Computed values

| crystal | space group | functional | remark | result | experiment |
|---|---|---|---|---|---|
| GeSi6C7 | R3m | PET-OMAD-S (machine-learned potential) | - | C44 144.2 GPa; νH 0.180; Vickers hardness HV from an empirical formula 25.59 GPa; polycrystalline longitudinal sound velocity 10.90 km/s; speed of sound (shear waves, polycrystal) 6.813 km/s; Debye temperature ΘD from the average sound velocity 1018 K | - |
| InGaAs2 | P3m1 | vdW-DF2 | doubtful | C44 20.01 GPa; νH 0.254; Vickers hardness HV from an empirical formula 3.508 GPa; polycrystalline longitudinal sound velocity 3.867 km/s; speed of sound (shear waves, polycrystal) 2.221 km/s; Debye temperature ΘD from the average sound velocity 237.8 K | - |
| Mg3Cd3S5Se | P3m1 | PET-OMAD-S (machine-learned potential) | - | C44 41.26 GPa | - |
| tin carbide (SnC7) | P-43m | PBE | - | C44 207.3 GPa; νH 0.204; Vickers hardness HV from an empirical formula 29.48 GPa; polycrystalline longitudinal sound velocity 10.08 km/s; speed of sound (shear waves, polycrystal) 6.147 km/s; Debye temperature ΘD from the average sound velocity 1004 K | - |
| Cr4MoCAs4 | P3m1 | PET-OMat-S (machine-learned potential) | - | C44 144.9 GPa; νH 0.254; polycrystalline longitudinal sound velocity 6.169 km/s; speed of sound (shear waves, polycrystal) 3.543 km/s; Debye temperature ΘD from the average sound velocity 495.3 K | - |
| B2 NiAl | - | rev-vdW-DF2 | - | C44 117.6 GPa | C44 = 112.1 GPa (single crystal) |
| intermetallic Mn3Rh3Sn2 | P4mm | PET-OMat-S (machine-learned potential) | - | C44 80.47 GPa | - |
| lutetium zinc thallium carbide (LuZnTlC2) | P-4m2 | SevenNet-0 (machine-learned potential) | - | C44 22.69 GPa | - |
| rutile SnO2 | P42/mnm | CHGNet 0.3.0 (machine-learned potential) | - | C44 54.08 GPa; νH 0.334 | C44 = 103 GPa (single crystal, ultrasonic pulse superposition), Poisson's ratio = 0.29 (single crystal, Voigt-Reuss-Hill average of ultrasonic elastic constants) |
| tin silicide (SnSi5) | P3m1 | PET-OMat-S (machine-learned potential) | - | C44 41.44 GPa; νH 0.235; Vickers hardness HV from an empirical formula 7.155 GPa; polycrystalline longitudinal sound velocity 6.575 km/s; speed of sound (shear waves, polycrystal) 3.871 km/s; Debye temperature ΘD from the average sound velocity 451.2 K | - |
| indium gallium selenide (InGaSe2) | R3m | PET-OMAD-S+D3(BJ) (machine-learned potential) | - | C44 14.67 GPa; νH 0.266 | - |
| barium calcium tin oxide (BaCaSn2O6) | P4/mmm | rigid-ion Morse (force field) | - | C44 82.63 GPa | - |
| titanium ruthenium iron oxide (Ti2RuFeO6) | R3 | CHGNet 0.3.0 (machine-learned potential) | - | C44 14.24 GPa; νH 0.425; polycrystalline longitudinal sound velocity 5.657 km/s; speed of sound (shear waves, polycrystal) 2.042 km/s; Debye temperature ΘD from the average sound velocity 312.7 K | - |
| SiSn | P63/mmc | GFN1-xTB (tight binding) | doubtful: it relaxed to a cell whose proportions differ from the given one's by over 8% | C44 111.7 GPa; νH 0.353; polycrystalline longitudinal sound velocity 4.036 km/s; speed of sound (shear waves, polycrystal) 1.924 km/s; Debye temperature ΘD from the average sound velocity 242.0 K | - |
| platinum palladium silicide (PtPdSi) | P3m1 | MACE-MPA-0 (machine-learned potential) | - | C44 79.06 GPa | - |
| CdHgSTe | R3m | PBEsol | doubtful | C44 11.74 GPa; νH 0.380; polycrystalline longitudinal sound velocity 3.106 km/s; speed of sound (shear waves, polycrystal) 1.365 km/s; Debye temperature ΘD from the average sound velocity 148.4 K | - |